GGA-PBEsol predicts that V2Al5 [P4/mbm, #127] ((001) biaxial strain, ε = +1%) has a perpendicular strain ε_⊥ along the (001) normal of -0.324 %.
rev-vdW-DF2 gives Hf2SeTe3 [P3m1] (at 6 GPa) a calculated VBM–CBM gap of 0.00 eV.
vdW-DF-cx gives SnGe3O7 [C2, #5] a directional harmonic mean hole mass ⟨1/m_h*⟩⁻¹ of 1.821 m_0.
GGA-PBE gives RuCo2NiSi8 [R3m, #160] ((0001) biaxial strain, ε = +2.25%) a lattice constant a of 3.894 Å, a length of lattice vector c of 37.94 Å, a density ρ of 5.023 g/cc, an avg. NN distance r_NN of 2.333 Å, a d_min(Ru–first shell) of 2.419 Å and a maximum first-shell Ru–neighbour separation r_max of 2.525 Å.
GGA-PBEsol gives ordered PbGe0.5Sn0.5 [P3m1, #156] a ΔH_f of 0.29 eV/atom.
MACE-MPA-0 (machine-learned potential) gives Rb2TaNbO6 [P4/mmm] (remark: without LO-TO splitting) a maximum zone-center phonon frequency (no LO-TO splitting) of 766 cm-1.
Experimentally, unstrained Si3N4 (P63/m) has an electronic permittivity of 4. r²SCAN gives β-Si3N4 [P63/m, #176] ((0001) biaxial strain, ε = -0.8%) a minimum optical phonon frequency ω_min at the Γ point (imaginary modes negative) of 179.9 cm-1 and an average high-frequency dielectric constant of 3.992.
GGA-PBE predicts that ordered W0.5Mo0.5O3 [Cmmm, #65] has a mean atomic volume of 15.3 Å³ per atom.